Computed values

* Ga2MgSc (P4/mmm, no. 123): DFT-r2SCAN volume-normalized absorption cross section of a small nanosphere in water (400–700 nm) 12 μm²/μm³, volume-normalized absorption cross section of a small nanosphere in water (700–1350 nm) 5.0 μm²/μm³
* InKS4Si (Cmcm, no. 63): r²SCAN+rVV10 shifted to the HSE06 gap index of refraction along a at a wavelength of 589 nm 2.01, n (E ∥ b, λ = 589 nm) 2.17, refractive index along the c axis at 589 nm 2.20
* Cs3Ba4(CO3)3F5 (P63mc): DFT-r2SCAN calculated band-gap energy 5.6 eV
* Al2GaHf3NiRu2 (Amm2, no. 38): DFT-r2SCAN ⟨V_Bader⟩(Hf) 13.7 Å3, ⟨V_Bader⟩(Ni) 21.2 Å3, ⟨V_Bader⟩(Ru) 24.3 Å3, ⟨V_Bader⟩(Ga) 16.0 Å3, ⟨V_Bader⟩(Al) 9.4 Å3
* SSi2Te3 (Cm, no. 8): r²SCAN+rVV10 effective mass of electrons 0.53 m₀
* Ta6VW (I4/mmm): DFT-r2SCAN relative change in magnetic moment per unit volumetric strain, (dM/M)/(dV/V) 3.36, B 202 GPa
* LaSb2 (Cmce, no. 64): r²SCAN+rVV10 reflectance trough wavelength 530 nm, reflectivity at the dip wavelength 38 %
* CaLa2OSn (P4/mmm, no. 123): r²SCAN+rVV10 average Bader charge of Ca 1.27 e, average Bader charge of La 1.19 e, average Bader charge of Sn -2.14 e, average Bader charge of O -1.50 e
* Hf3N8Sc3Ta (R-3m, no. 166): DFT-r2SCAN mean imaginary dielectric constant ε₂ due to interband transitions at wavelengths of 800 to 2500 nm 2.5
* GaRhSb (F-43m, no. 216): DFT-r2SCAN density of states at the Fermi level 0.38 per eV per atom
* Au6BaGe (R-3m, no. 166): DFT-r2SCAN elastic tensor component C11 135 GPa, elastic tensor component C12 85.5 GPa, elastic tensor component C13 62.5 GPa, elastic tensor component C33 104 GPa, elastic tensor component C44 6.5 GPa, elastic tensor component C14 0.7 GPa
* CaF4Pd (I-4m2, no. 119): DFT-HSE06 calculated band-gap energy 4.0 eV
* Ti2ZnIn (P4/mmm): DFT-r2SCAN compression modulus 105 GPa
* TeZr2 (C2/m, no. 12): DFT-r2SCAN principal EFG component Vzz at the Te site 5.46 ×10²¹ V/m², electric field gradient asymmetry η at the tellurium nucleus 0.31
* Ge2Hf3Pd4Si2 (Immm, no. 71): DFT-r2SCAN average Bader charge of Hf 1.67 e, average Bader charge of Pd -0.87 e, average Bader charge of Ge -0.96 e, average Bader charge of Si 0.19 e
* O3VY (P63cm, no. 185): r²SCAN+U calculated band-gap energy 1.1 eV; vs measured: O3VY (orthorhombic perovskite, G-type spin and C-type orbital order, Pnma): band gap = 1.5 eV (single crystal, 10 K, reflectivity with Kramers-Kronig analysis)
* Ba4In3Zn (P4/mmm, no. 123): DFT-r2SCAN ε′(633 nm) -9.6, ε2 at 633 nm 15
* CoHf3Si3 (C2/m, no. 12): DFT-r2SCAN elastic shear modulus 106 GPa, modulus of elasticity 264 GPa, Poisson's ratio ν 0.24, density 10.2 g/cm^3, B 169 GPa, A^U 0.22
* AlNi4Si (C2/m, no. 12): DFT-r2SCAN spectral width of the hyperbolic regime 0.00 eV, mean imaginary dielectric constant ε₂ due to interband transitions at wavelengths of 800 to 2500 nm 20
* Ac2CuS6U (C2/m, no. 12): DFT-r2SCAN effective mass of holes at 4° to the c-axis 2.6 m₀, effective hole mass parallel to b 3.0 m₀, hole eff. mass (4° from bc-plane normal) 11 m₀
* BrClOPa (R3m, no. 160): r²SCAN+rVV10 principal EFG component Vzz at the O site -2.06 ×10²¹ V/m², electric field gradient asymmetry η at the oxygen nucleus 0.00, O quadrupolar coupling constant CQ (absolute value) 1.27 MHz, max. NQR freq. (O) 0.382 MHz, principal EFG component Vzz at the Br site 6.42 ×10²¹ V/m², electric field gradient asymmetry η at the bromine nucleus 0.00
* Au2Ba2Sn3 (Cmcm, no. 63): DFT-r2SCAN first-neighbor distance r(Sn–Sn) 2.79 Å, shortest Au–Sn bond length 2.84 Å, shortest Ba–Sn bond length 3.43 Å
* AcCrO6Pu (P-31c, no. 163): DFT-r2SCAN Cr atomic magnetic moment μ(Cr) 2.21 Bohr magnetons, Pu atomic magnetic moment μ(Pu) 2.35 Bohr magnetons, O atomic magnetic moment μ(O) -0.07 Bohr magnetons
* PtCr2Te6 (P-31m): r²SCAN+rVV10 shortest Pt–Te bond length 2.70 Å, shortest Cr–Te bond length 2.71 Å
* CaO8P2Ti (P-3m1, no. 164): DFT-HSE06 calculated band-gap energy 3.7 eV
* AgPd2Y3 (Cmmm, no. 65): DFT-r2SCAN reflectivity at 450 nm 31 %, reflectivity at 550 nm 48 %, reflectivity at 633 nm 55 %, reflectivity at 650 nm 55 %
* monoclinic GdKO8W2, 155Gd Mössbauer spectroscopy: DFT-r2SCAN δ(Gd) relative to the SmPd3 source 0.58 mm/s, Gd Mössbauer quadrupole coupling constant e²qQ -2.61 mm/s, principal EFG component Vzz at the Gd site -5.92 ×10²¹ V/m², electric field gradient asymmetry η at the gadolinium nucleus 0.55
* B2Fe3O6 (Pnnm, no. 58): r²SCAN+U mean atomic volume 10 Å3/atom
* GdIn3 (Pm-3m): DFT-r2SCAN compression modulus 60 GPa
* CdBeSe2 (Pmc21): DFT-r2SCAN average Bader charge of Cd 0.81 e, average Bader charge of Be 1.64 e, average Bader charge of Se -1.22 e
* AlBa6Zn2 (Immm, no. 71): DFT-r2SCAN density of states at the Fermi level 0.82 per eV per atom
* Al3C3Y (P63/mmc, no. 194): DFT-r2SCAN energy separation between the two highest valence bands 0.19 eV